Calculated properties

orthorhombic In2GaP2As (Imm2) by HSE06@PBE -> calculated direct gap Eg,dir 0.807 eV
trigonal MgGeN2 (P3m1), -2.25% biaxial strain in the (0001) plane by PBE0 -> calculated direct gap Eg,dir 2.324 eV; vs lab value: MgGeN2 (Pna21): band gap 4.28 eV (film, optical transmittance)